Simulation summary

At the HSE06 level, Ca4 Co1 Ni1 O6 (C2/m) (remark: doubtful) shows a theoretical band gap of 2.63 eV.
According to PBEsol, ZnYInGeN4 (C2) has a theoretical band gap of 1.27 eV.
At the HSE06 level, a (001) slab of B4 Co4 La1 (P4$_2$/n) (7.5 Å thick) shows a theoretical band gap of 0.00 eV.
According to WC, O6 Ru2 Sr1 (P6$_3$/mcm) has a theoretical band gap of 0.00 eV. In experiments on O6 Ru2 Sr1 (P-31m), the band gap is 0.4 eV (single crystal, 10 K, Ru L3 RIXS).
According to vdW-DF-cx, the (100) surface of La4Pd2Ag5 (P2/m) (14.8 Å film) has a theoretical band gap of 0.00 eV.
At the HISS level, a (001) slab of Cu4 Y1 (I4/mmm) (8.9 Å thick) shows a theoretical band gap of 0.00 eV.
At the r2SCAN level, a (10$\bar{1}$0) slab of Pb2 S2 Sn1 Te1 (P$\bar{3}$m1) (3.7 Å thick) (remark: doubtful: the cell's symmetry or starting geometry may have kept it from a lower structure) shows a theoretical band gap of 0.40 eV.
At the HSE12s level, a (100) slab of Ag3 Au4 Pd1 (I4/mmm) (6.1 Å thick) shows a theoretical band gap of 0.00 eV.